Calculated properties

Formula, Space group, System, Method, Remark, Result, observed
KNbO3, Pm-3m, uniaxial strain ∥ [111]: -1.2%, PET-MAD-S 1.6 (machine-learned potential), -, average volume per atom 12.7 Å3/atom, unstrained KNbO3 (P4mm): volume 12.98 Å³/atom (diffraction)
PbGe, P6_3mc, -, DFT-LDA, -, average volume per atom 29.2 Å3/atom, -
InGaAl6N8, Pm, -, GGA-PBEsol, -, orientationally averaged effective hole mass (harmonic average) 0.890 m₀, -
Sc2Ge2Te5, P-3m1, -, MS2, -, theoretical band gap 0.68 eV, -
Co2Si, P6_3/mmc, -, rev-vdW-DF2, -, electronic DOS in a window of about ±0.2 eV centered on the Fermi energy 0.897 states/eV per atom, -
TaW2Mo3, Pm, +0.75% uniaxial strain along [100], GGA-PBEsol, -, unit-cell parameter a 2.764 Å; unit cell dimension b 4.453 Å; c-axis length 7.728 Å; density 14.61 g/cm³; ⟨d_NN⟩ 2.704 Å; minimum distance from Mo to its nearest neighbors 2.679 Å, -
SnPtSe4, P-3m1, -, PBE+D3(BJ), -, heat of formation -0.36 eV atom⁻¹, -
ordered Sn0.2Si0.8C, P3m1, "biaxial ε_∥ = +1.5%, (11-20) plane", GGA-PBE, -, average volume per atom 11.9 Å3/atom, -
ordered Sc0.5In0.5N, C2/m, -, GGA-PBE, doubtful: it includes the strain energy of another functional's geometry, heat of formation -0.74 eV atom⁻¹, -
InAlPSb, P3m1, "biaxial ε_∥ = -2%, (11-20) plane", GGA-PBE, -, unit-cell parameter a 4.208 Å; c-axis length 6.995 Å; density 4.479 g/cm³; ⟨d_NN⟩ 2.547 Å; minimum distance from Al to its nearest neighbors 2.490 Å; distance from aluminum to the furthest atom in its first coordination sphere 2.655 Å, -
Ta2WGe6, C222, -, GGA-PBE, -, heat of formation -0.09 eV atom⁻¹, -
CdInAlO4, R3m, -, GGA-PBEsol, -, bulk modulus K 161 GPa, -